First-principles data

r²SCAN+rVV10 gives SrBeSbH (P3m1, no. 156) (-1.5% uniaxial strain along [0001]) a theoretical band gap Eg of 1.74 eV.
In the lab, unstrained MgAl2O4 (Fd-3m) shows a volume of 9.87 Å³/atom (diffraction). MACE-MPA-0 (machine-learned potential) predicts that MgAl2O4 spinel (Fd-3m) (-1.2% uniaxial strain along [111]) has a volume of 9.6 Å3/atom.